Simulation summary

With r2SCAN meta-GGA, we obtain for RbGe (P-62m) (remark: without LO-TO splitting) a highest-frequency Γ mode without LO–TO splitting of 363 cm-1.

With GGA-PBEsol, we obtain for Al1 In4 P5 (R3m, no. 160) (remark: without LO-TO splitting) a highest-frequency Γ mode without LO–TO splitting of 431 cm-1.

Calculations on Cu1 Hf2 Ru1 (Fm-3m, no. 225) (+0.8% uniaxial strain along [110]) with HSE06 hybrid DFT (remark: without LO-TO splitting) yield a highest-frequency Γ mode without LO–TO splitting of 163 cm-1.

Calculations on PdCu4Sb (F-43m) (+3.38% shear strain between [001] and [110]) with GGA-PBEsol (remark: without LO-TO splitting) yield a highest-frequency Γ mode without LO–TO splitting of 338 cm-1.

Calculations on Au2 Mg1 Ta1 (P4/mmm, no. 123) with SevenNet-l3i5 (machine-learned potential) (remark: without LO-TO splitting) yield a highest-frequency Γ mode without LO–TO splitting of 217 cm-1.

Calculations on SrAuGaN (P4/nmm) with GGA-PBEsol (remark: without LO-TO splitting) yield a highest-frequency Γ mode without LO–TO splitting of 740 cm-1.

Calculations on Al1 Ru1 Ti1 (I4mm, no. 107) with SevenNet-l3i5 (machine-learned potential) (remark: without LO-TO splitting) yield a highest-frequency Γ mode without LO–TO splitting of 323 cm-1.

With PBEsol0+SOC, we obtain for fergusonite LuNbO4 (remark: without LO-TO splitting) a highest-frequency Γ mode without LO–TO splitting of 843 cm-1.

Calculations on Ge2 Na5 (R-3m, no. 166) with GGA-PBEsol (remark: without LO-TO splitting) yield a highest-frequency Γ mode without LO–TO splitting of 199 cm-1.

Calculations on HgZn3S2Se2 (Pm) (+3% uniaxial strain along [100]) with Stillinger-Weber (force field) (remark: without LO-TO splitting) yield a highest-frequency Γ mode without LO–TO splitting of 436 cm-1.

Calculations on Be1 Cd1 Po2 (Pmn2_1, no. 31) with HISS+SOC (remark: without LO-TO splitting) yield a highest-frequency Γ mode without LO–TO splitting of 440 cm-1.

With r2SCAN meta-GGA, we obtain for CsYLuF7 (Amm2) (remark: without LO-TO splitting) a highest-frequency Γ mode without LO–TO splitting of 497 cm-1.

With r2SCAN+D4, we obtain for NaZnTeH (R-3m) (remark: without LO-TO splitting) a highest-frequency Γ mode without LO–TO splitting of 1692 cm-1.

With r2SCAN meta-GGA, we obtain for S2 Zr1 (I4/m, no. 87) (remark: without LO-TO splitting) a highest-frequency Γ mode without LO–TO splitting of 396 cm-1. Experimentally, S2 Zr1 (P-3m1) has a highest zone-centre phonon of 335 cm⁻¹ (Raman at room temperature).

With GGA-PBEsol, we obtain for D03 Fe3Si (-1.2% uniaxial strain along [110]) (remark: without LO-TO splitting) a highest-frequency Γ mode without LO–TO splitting of 361 cm-1.

With MACE-MPA-0+D3(BJ) (machine-learned potential), we obtain for Br8 Hf1 Zr1 (P2, no. 3) (remark: without LO-TO splitting) a highest-frequency Γ mode without LO–TO splitting of 284 cm-1.